CdS (P63mc), on the lattice of CdSe by GGA-PBEsol (remark: without LO-TO splitting) → highest zone-center phonon frequency 245 cm⁻¹ [experimental value: CdS (F-43m): highest zone-centre phonon 246 cm⁻¹ (film, 4.1 nm, 100 K, in situ resonant Raman)]
ordered MoS0.5Se1.5, ultrathin sheet by HSEsol (remark: doubtful) → ionization potential 5.8 eV
hexagonal-diamond Ge (P63/mmc) by GGA-PBEsol → bulk modulus 67 GPa [experimental value: Ge (Fd-3m): bulk modulus 77.2 GPa (isothermal)]
ordered Ga0.6Al0.4Sb0.2As0.8 (No. 160) by MACE-MPA-0 (machine-learned potential) → volume 25 Å³ per atom
I-AuBr (I41/amd) by GW (G₀W₀@PBEsol) → calculated smallest direct gap 2.367 eV
AlB3N3P (No. 25) by PBE+D3(BJ) → calculated smallest direct gap 1.479 eV
rubidium silver oxide RbAgO (No. 139) by PW91 (remark: doubtful: it includes the strain energy of another functional's geometry) → formation energy -0.8 eV per atom
CNTa2 (No. 156), (0001) in-plane biaxial strain of -2% by r2SCAN meta-GGA → strain normal to the (0001) plane 1.789 %
strontium nickel molybdate (No. 87), [100] axis strained uniaxially by +2% by PET-OMat-S (machine-learned potential) → energy relative to the unstrained cell 2.621 meV/atom, uniaxial stress, positive in tension 3.321 GPa
Re2RuPtSi2 (Pmn21), +1.6% biaxial strain in the (010) plane by GGA-PBEsol → calculated band gap 0.0 eV
mullite-type Al4Bi2O9, [010] axis strained uniaxially by -1% by GGA-PBE → lattice constant a 7.830 Å, lattice constant b 8.159 Å, lattice constant c 5.777 Å, density 6.027 g/cm³, mean distance to the nearest neighbour 1.871 Å, shortest distance from Bi to its first shell of neighbours 2.176 Å [experimental value: Al4Bi2O9 (Pbam): a = 7.725, b = 8.116, c = 5.698 Å (300 K, diffraction, on the paper's own axes); unstrained Al4Bi2O9 (Pbam): density 6220 kg/m³]
hexagonal manganese antimonide, using the MnBi cell parameters by GGA-PBEsol → density of states within about 0.2 eV of the Fermi level 0.546 states/eV per atom, spin polarisation near the Fermi level 3.89 %, largest spin moment on one atom 3.406 μB [experimental value: unstrained MnSb (NiAs type, P63/mmc): ordered moment 3.3 μB (powder, for Mn, 293 K, magnetic form factor extrapolated to zero scattering vector, neutron diffraction)]
Li2SrGeS4 (I-42m), +1.6% biaxial strain in the (001) plane by GGA-PBE → calculated band gap 2.1 eV [experimental value: unstrained Li2SrGeS4 (I-42m): band gap 3.75 eV (powder, optical absorption edge)]
ordered Ge0.25Si0.75 (No. 10), (100) in-plane biaxial strain of -0.8% by r2SCAN meta-GGA → longest distance from Si to its first shell of neighbours 2.381 Å, strain normal to the (100) plane 0.324 %
chromium molybdenum oxide CrMo3O12 (No. 6) by rVV10 → formation energy -2.0 eV per atom
iron niobium selenide FeNbSe4 (No. 187), (0001) in-plane biaxial strain of +2.4% by r2SCAN meta-GGA → net magnetic moment 0.4 μB per atom
ordered Ta0.5Nb0.5C (No. 51), using the TaNbN2 cell parameters by GGA-PBE → density of states within about 0.2 eV of the Fermi level 0.488 states/eV per atom
L12 Pd3Sn (Pm-3m) by GGA-PBE → density 11.03 g/cm³, mean distance to the nearest neighbour 2.856 Å, lattice constant a 4.040 Å, mean distance from the Pd site to its 12 nearest neighbours 2.856 Å [experimental value: a = 3.97 Å (cubic (fcc))]
NbSe2Te2Y (No. 187), at a pressure of 2 GPa by optB88-vdW → density of states within about 0.2 eV of the Fermi level 0.954 states/eV per atom
ordered Ga0.25Al0.75N (No. 8) by PW91 → hole mass (harmonic mean over directions) 0.683 m_e
barium iron oxide Ba3Fe2O6 (No. 139) by rigid-ion Morse (force field) → lowest optical phonon at the zone centre (negative if imaginary) 57.90 cm⁻¹
Al2PAs (R3m) by DFT-LDA → bulk modulus 81 GPa
erbium nickel carbide Er4Ni13C4 (No. 65) by GGA-PBE → formation energy -0.4 eV per atom
CdIn2Se2Te2 (No. 5), [100] axis strained uniaxially by -3% by HSE06 hybrid DFT → calculated smallest direct gap 1.100 eV